DFT results

Measurements on La2O2S (P-3m1) find a volume of 19.70 Å³/atom (diffraction). GGA-PBEsol gives hexagonal lanthanum oxysulfide (space group P-3m1) a V/N of 19.3 Å^3/atom.

GGA-PBEsol predicts that HfNb3N4 (space group C2/m) has a V/N of 10.9 Å^3/atom.